Simulation summary

formula  symmetry  system  theory  remark  result  measured
Ir-Co-Ni compound IrCo2Ni  #123  at 16 GPa  r2SCAN  -  DOS within ~0.2 eV of EF 1.059 states/eV per atom; mean Fermi velocity ⟨vF⟩ 3.128 10⁵ m/s; spin polarization near EF -51.17 %; highest spin magnetic moment among all atomic sites 1.973 Bohr magnetons  -
W3MoS7Te  -  ultrathin sheet  HSE06@PBE  -  theoretical energy band gap 2.17 eV  -
CuGeO2  #12  at 3 GPa  LDA  -  DOS within ~0.2 eV of EF 0.423 states/eV per atom  -
MoPtSe4  P-6m2  -  r2SCAN+rVV10  doubtful: it includes the strain energy of another functional's geometry  formation enthalpy -0.31 eV per atom  -
AlBN2  #156  -1% biaxial strain in the (0001) plane  PBE  -  hole conductivity effective mass (directional harmonic mean) 0.849 m_e  -
Ca2SnGeF8  #99  at 3 GPa  r2SCAN+rVV10  -  theoretical smallest direct gap 3.984 eV  -
Ti2NbVO8 (titanium niobium vanadium oxide)  #35  at 6 GPa  r2SCAN  -  theoretical energy band gap 0.00 eV  -
CsCl-type LiAg  Pm-3m  -  CHGNet 0.3.0 (machine-learned potential)  -  elastic stiffness coefficient c11 34.76 GPa; elastic stiffness coefficient c12 38.72 GPa; elastic stiffness coefficient c44 24.61 GPa  -
YBaCuFeO5  #99  +1.5% uniaxial strain along [001]  revPBE  -  DOS within ~0.2 eV of EF 0.224 states/eV per atom; spin polarization near EF -13.86 %; highest spin magnetic moment among all atomic sites 3.126 Bohr magnetons  -
Mg-Pt compound MgPt2  #227  -  revPBE  doubtful  DOS within ~0.2 eV of EF 0.688 states/eV per atom  -
hcp Re  -  +0.75% biaxial strain in the (0001) plane  PET-OMAD-S (machine-learned potential)  -  energy difference ΔE with respect to the unstrained lattice 2.888 meV atom⁻¹; average in-plane stress (σxx + σyy)/2 (tensile > 0) 4.256 GPa  -
Ge2SiN4  #122  -  LAK  -  electron band mass 0.31 m_e  -
ScSbSeTe2  -  ultrathin sheet  PBE  -  formation enthalpy -0.74 eV per atom  -
Li-In compound LiIn  #227  -  LDA  -  formation enthalpy -0.35 eV per atom  -
TaTi2ReS8 (tantalum titanium rhenium sulfide)  #10  -  rev-vdW-DF2  -  atomic volume 18.9 Å³/atom  -
Sc5Al3N8 (scandium aluminum nitride)  #187  -  WC  doubtful: it includes the strain energy of another functional's geometry  formation enthalpy -1.64 eV per atom  -
Gd3Pt2Ga5Ge4 (gadolinium platinum gallium germanide)  #71  -  PBE+U  -  a-axis lattice constant 4.228 Å; cell parameter along the b axis 10.43 Å; c-axis length 12.36 Å  -
Nb3CP2  P-3m1  -  PBEsol  -  formation enthalpy -0.62 eV per atom  -
RbAgCuBr4  P42/mmc  +1% biaxial strain in the (100) plane  PBEsol  -  theoretical energy band gap 0.00 eV  -
ZnGe2HfO5  #156  -  r2SCAN+rVV10  -  theoretical smallest direct gap 0.388 eV  -
AlB3N3P  #156  -  r2SCAN+rVV10  -  electron band mass 0.39 m_e  -
chalcopyrite AgInTe2  -  -  PET-MAD-S 1.6 (machine-learned potential)  -  atomic volume 34.1 Å³/atom  volume 33.02 Å³/atom (diffraction)
alpha-Si3N4  -  -  PBEsol  -  atomic volume 10.5 Å³/atom  volume 10.49 Å³/atom (diffraction)
TiMoN2 (titanium molybdenum nitride)  #194  -  PET-OMAD-S (machine-learned potential)  -  formation enthalpy -1.22 eV per atom  -